Calculated properties

Formula  Symmetry  Case  Method  Remark  Result  lab value
La3NiCu3  C2/m  (001) surface, 14.5 Å film  r²SCAN  -  average nearest-neighbour interatomic distance 2.700 angstrom; distance between the top and bottom atomic planes of the slab 12.48 angstrom; shortest nearest-neighbor distance 2.452 angstrom  -
Pt9CuZn2  P4/mmm  -  GGA-PBEsol  -  N(E) within ~0.4 eV of E_F 0.769 states/eV per atom; VRH shear modulus G 81.71 GPa; polycrystalline Young's modulus (Hill) 221.1 GPa; single-crystal elastic constant C11 324.7 GPa; single-crystal elastic constant C12 212.1 GPa; single-crystal elastic constant C13 214.4 GPa  -
NdZnAsO(100) surface  P4/nmm, No. 129  4.0 Å thin film  r²SCAN  doubtful: the cells may be in different spin or electronic states, so their differences needn't come from the stated change  magnetic moment per atom 0.75 μB/atom  -
wurtzite-stannite Cu2CdSiS4  -  substitutional Bi on the Cd site, site fraction 1/4  DD-r2SCANH  -  calculated widest DOS gap near the Fermi level E_F 1.583 eV; calculated highest occupied to lowest unoccupied eigenvalue gap 1.583 eV; total spin moment per cell 1 μ_B; largest single-site spin moment (m_max) 0.334 μ_B  undoped Cu2CdSiS4 (Pmn21): optical gap 2.52 eV (at an unstated temperature, by diffuse reflectance spectroscopy)